Formula  Symmetry  Case  Functional  Remark  Result  expt.
half-Heusler ZnLiP  -  -  PBE  -  computed band gap 1.33 eV  band gap = 2.12 eV (95 K)
orpiment (As2S3)  -  -  PBEsol  -  volume 22.2 Å³ per atom  volume = 23.38 Å³/atom (diffraction)
cubic AlN  F-43m  -  PBE0  without LO-TO splitting  top optical phonon 664 cm⁻¹  AlN (F-43m): highest zone-centre phonon = 646 cm⁻¹ (film, infrared spectroscopic ellipsometry)
AuCdCsS2  Cmme  -  r2SCAN-L  -  lattice constant a 6.685 Å; lattice constant b 14.111 Å; lattice constant c 6.108 Å  a = 6.583, b = 14.055, c = 6.037 Å (diffraction, on the paper's own axes)
delafossite CuFeO2  R-3m  -  r2SCAN+U  with PBEsol+U's ε∞  highest phonon at Γ with LO-TO splitting 687 cm⁻¹  -
Mn2Al3Si3O11(OH)3  P21/m  -  rVV10  -  lattice constant a 8.736 Å; lattice constant b 5.816 Å; lattice constant c 9.778 Å; cell angle β 109.14 degrees  -
bixbyite-type Tm2S3  -  -  SCAN  4f levels left out  computed least direct gap 2.59 eV  -
perovskite CoHoO3  -  -  r2SCAN  -  lattice constant a 5.413 Å; lattice constant b 7.320 Å; lattice constant c 5.090 Å  a = 5.416, b = 7.375, c = 5.144 Å (diffraction, on the paper's own axes)
Cu3Ba2O4Cl2  I4/mmm  -  r2SCAN  -  energy of formation -1.78 eV per atom  -
Bi4Ge3O12  I-43d  structure relaxed at the r²SCAN level  G0W0@PBE  -  computed least direct gap 5.38 eV  band gap = 4.1 eV (eulytite, 298 K, approximate)
rutile GeO2  -  -  vdW-DF2, Reuss's bound, as under hydrostatic pressure  -  bulk modulus 163 GPa  bulk modulus = 258 GPa (argutite, isothermal)
fluorite CdF2  -  -  rVV10  -  elastic constant C33 172 GPa; elastic constant C44 19.9 GPa; elastic constant C66 19.9 GPa  C44 = 21.7 GPa (fluorite, single crystal, 300 K, ultrasonic)
xenotime-type LuPO4  -  -  AM05  -  lattice constant a 6.828 Å; lattice constant c 5.946 Å  a = 6.792, c = 5.955 Å (zircon)
RbClO3  R3m  -  rev-vdW-DF2  -  lattice constant a 6.054 Å; lattice constant c 8.129 Å  a = 6.092, c = 8.173 Å (diffraction)
Sc2ZnS4  Fd-3m  -  SCAN  -  lattice constant a 10.470 Å  a = 10.483 Å (spinel)
Ag2GeS3  Cmc2_1  -  HSE06+D3  -  computed band gap 1.77 eV  band gap = 1.98 eV (optical absorption edge)
VOCl  Pmmn  -  rev-vdW-DF2  -  volume 16.1 Å³ per atom  volume = 16.44 Å³/atom (diffraction)
MoLi2O4  R-3  -  BEEF-vdW  -  energy of formation -2.25 eV per atom  formation enthalpy = -1521 kJ/mol (hexagonal)
chalcopyrite SnCdP2  I-42d  -  HSE06  -  volume 25.4 Å³ per atom  -
YAG (Al5Y3O12)  -  -  B3LYP  -  electronic permittivity 3.26  electronic permittivity = 3.5 (garnet)
CrOCl  Pmmn  -  optB86b-vdW  -  spin moment of Cr 2.35 μB  -
rhombohedral KIO3  R3m  -  PBEsol  -  energy of formation -0.99 eV per atom  KIO3 (P1): formation enthalpy = -508.4 kJ/mol (298 K)
monticellite (MgCaSiO4)  -  -  B3LYP  -  isotropic shear modulus 57.9 GPa; isotropic Young's modulus 146 GPa; isotropic Poisson's ratio 0.265; elastic constant C11 152 GPa; elastic constant C12 72.8 GPa; elastic constant C13 55.8 GPa  shear modulus = 55.2 GPa (monticellite (olivine), single crystal, 298 K, isotropic average)
BiAgCs2Cl6 double perovskite  Fm-3m  -  r2SCAN  -  computed least direct gap 3.15 eV  -
Ca(OH)2  P-3m1  -  revPBE+D3  -  highest phonon at Γ with LO-TO splitting 3731 cm⁻¹  -
hcp Y  -  -  revPBE+D3  -  bulk modulus 42 GPa  bulk modulus = 41 GPa (293 K, adiabatic)
tetragonal scheelite VBiO4  -  -  RPBE  -  lattice constant a 5.209 Å; lattice constant c 11.945 Å  a = 5.147, c = 11.722 Å (tetragonal scheelite type)
wulfenite (MoPbO4)  -  -  revPBE+D3  D3 may have made this false  energy of formation -1.78 eV per atom  formation enthalpy = -1051.9 kJ/mol, or -1.817 eV/atom (wulfenite, 298.15 K)
beta-Na2S2  P6_3/mmc  -  PET-OMATPES (a learned potential that was trained on r2SCAN), at its own relaxed structure and not DFT's  -  volume 21.9 Å³ per atom  Na2S2 (R-3m): volume = 26.23 Å³/atom (diffraction)
Ga3Co  P4_2/mnm  -  r2SCAN+D4  -  net moment 0.00 μB per atom  -
ScSI  Pmmn  -  vdW-DF2  -  lattice constant a 4.020 Å; lattice constant b 5.154 Å; lattice constant c 9.304 Å  -
cubic CsSnCl3  Pm-3m  -  AM05  -  volume 34.6 Å³ per atom  volume = 33.35 Å³/atom (diffraction)